Calculated properties

Q: What does BEEF-vdW give for Tm₂S₃ (thulium sesquisulfide) in No. 206?
A: The lattice constant a is 12.585 Å.
Experiment gives it a = 12.489 Å (diffraction).